Calculated properties

Hf2C [P-3m1]; r2SCAN meta-GGA; theoretical density: 12.41 g cm⁻³; energy relative to competing phases: 47 meV per atom; atomization energy per atom: 7.51 eV per atom; N(E_F): 0.57 per eV per atom
cubic BaSrZrSnO6 [F-43m]; r2SCAN meta-GGA; modulus of rigidity (G): 99 GPa; E: 247 GPa
SiTe [Cmc21]; HSE06+D3; calculated minimum direct energy gap: 1.26 eV; theoretical density: 4.89 g cm⁻³; energy relative to competing phases: 40 meV per atom
orthorhombic La2Zn5Pb [Cmcm]; r2SCAN meta-GGA; average volume per atom: 22.0 Å3/atom; vs lab value: volume 21.98 Å³/atom (200 K, diffraction)
LaScSi3 [Cmcm]; phonons alone in r2SCAN, at 300 K; electron mean free path λ at room temperature (r2SCAN): 6.7 nm
tetragonal Ac5GeTe4 [I4/m]; r2SCAN+rVV10; reflectance difference between polarizations at 555 nm: 1 points
Ba3(PO4)2 [R-3m], (0001) surface; r2SCAN+rVV10; IP: 4.51 eV
tetragonal YCu4Zn2 [I4/mmm]; r2SCAN meta-GGA; calculated bandgap: 0.00 eV
monoclinic AgZnGaS3 [Cm]; r2SCAN meta-GGA; static dielectric constant: 9.0
hexagonal MgHfB4 [P6/mmm]; DFT (PBEsol); ΔH_f: -0.57 eV per atom
monoclinic GaSiO3 [P21], temperature: 300; HSE06 hybrid DFT; largest eigenvalue of the HSE06 κ_l tensor at room temperature: 4.26 W/m·K; average isotopically pure lattice thermal conductivity at room temperature (BTE, HSE06): 3.59 W/m·K; 4-phonon scattering normalised by total scattering for heat-transporting modes at room temperature (phonon Boltzmann equation, HSE06 hybrid DFT): 26.5 %; MFP below which phonons contribute 50% of κ_lat at room temperature (HSE06, BTE): 30.8 nm; κ_ph(300 K) along a from HSE06 Boltzmann transport calculations: 3.40 W/m·K; b-axis lattice thermal conductivity at room temperature (HSE06, phonon BTE): 4.26 W/m·K
rhombohedral SrHfP2 [R-3m]; r2SCAN meta-GGA; ΔH_f: -1.40 eV per atom